Simulation summary

PBE+U predicts that Ca2V2CrO8 (space group No. 12) has a largest spin moment on one atom of 2.920 μB.

DFT-PBE predicts that Al3P2As (space group P3m1) has a formation energy of -0.58 eV/atom.

DFT-PBE predicts that MgNa2SnSe4 (space group No. 12) has a density of 4.335 g/cm³, a mean distance to the nearest neighbour of 2.786 Å, a lattice constant a of 14.27 Å, a lattice constant b of 4.002 Å, a lattice constant c of 6.867 Å and a β of the conventional cell of 99.48 °.

HSEsol gives seifertite (SiO2) (space group Pbcn) a calculated smallest direct gap of 7.678 eV. Measurements on SiO2 (P42/mnm) find an optical gap of 8.75 eV (single crystal, 290 K, optical absorption threshold).

rev-vdW-DF2 predicts that CdI2-type CoO2 (remark: without LO-TO splitting) has a highest zone-center phonon frequency of 562 cm-1.

DFT (LDA) gives Cu2O (space group Pn-3m) a volume of 12.4 Å³/atom. When it is measured, the volume is 12.97 Å³/atom (diffraction).

DFT-PBEsol predicts that RbNaLi2O2 (space group Pmn21) (+1.2% uniaxial strain along [001]) has a hole mass (harmonic mean over directions) of 1.815 m_e, an energy relative to the unstrained cell of 0.042 meV/atom and a uniaxial stress, positive in tension of 0.321 GPa.

LDA+U predicts that LiFePO4 (space group No. 148) (+4.5% isotropic strain within the (0001) plane) (remark: not the ground state) has a largest spin moment on one atom of 3.729 μB. Experiment gives unstrained LiFePO4 (olivine, Pnma) an ordered moment of 3.8 μB (for Fe, neutron diffraction).

DFT-PBEsol gives GaAlN2 (space group No. 160) (R3m ordered phase, 12% dissimilar pairs) a formation energy of -1.01 eV/atom.

GLLB-SC gives YAlO3 (space group Imma) (-2.25% uniaxial strain along [100], other dimensions held) a calculated band gap of 7.73 eV.

PET-OMAD-S (machine-learned potential) gives InGaPSb (space group No. 25) (lattice fixed to that of InGaAsSb) a shear modulus (Hill average) of 25.37 GPa, a Young's modulus (Hill average) of 63.33 GPa, a Poisson's ratio (Hill average) of 0.248, a longitudinal speed of sound in a polycrystal of 3.916 km/s, a transverse speed of sound in a polycrystal of 2.267 km/s and an elastic Debye temperature of 245.7 K.

DFT-PBE gives LiNi6Al6 (space group No. 191) a formation energy of -0.52 eV/atom.

r²SCAN+D3(BJ) gives rutile MgF2 (space group P42/mnm) (-2.4% biaxial strain in the (001) plane) a volume of 10.4 Å³/atom. In experiments on unstrained MgF2 (P42/mnm), the volume is 10.87 Å³/atom (diffraction).

DFT (LDA) gives NiAl (space group No. 166) (remark: without LO-TO splitting) a highest zone-center phonon frequency of 366 cm-1.

DFT-PBEsol gives RbLiTa2O6 (space group No. 123) a mean electron effective mass of 0.39 m_e.

PET-OMat-S (machine-learned potential) gives In5GaNAs5 (space group No. 8) (ε_[001] = +1.5%, uniaxial) an energy relative to the unstrained cell of 1.121 meV/atom and a uniaxial stress, positive in tension of 0.912 GPa.

r²SCAN+rVV10 gives CdZrO2Br2 (space group No. 99) (P = 1 GPa) a mean electron effective mass of 0.40 m_e.

rev-vdW-DF2 predicts that CdCoCl4 (space group No. 12) has a largest spin moment on one atom of 2.495 μB.

PBE+D3(BJ) gives HgMg2SeTe2 (space group No. 156) (+1.2% isotropic strain within the (0001) plane) an energy relative to the unstrained cell of 1.865 meV/atom and a mean in-plane stress, positive in tension of 0.819 GPa.

MACE-MPA-0 (machine-learned potential) predicts that RuCu (space group C2/m) has a formation energy of 0.22 eV/atom.

SevenNet-l3i5 (machine-learned potential) gives Ba2HfPbO6 (space group No. 123) (ε_[100] = +3%, uniaxial) a volume of 15.9 Å³/atom.

PET-OMat-S (machine-learned potential) gives Cu2Sb (space group P4/nmm) a volume of 16.5 Å³/atom. Experiment gives it a volume of 16.28 Å³/atom (diffraction).

MACE-MPA-0 (machine-learned potential) predicts that TaCoAl2 (space group No. 119) has a formation energy of -0.19 eV/atom.

r²SCAN+SOC gives HfZrTi2Ir4Si4 (space group No. 6) a density of states within about 0.4 eV of the Fermi level of 0.565 states/eV per atom.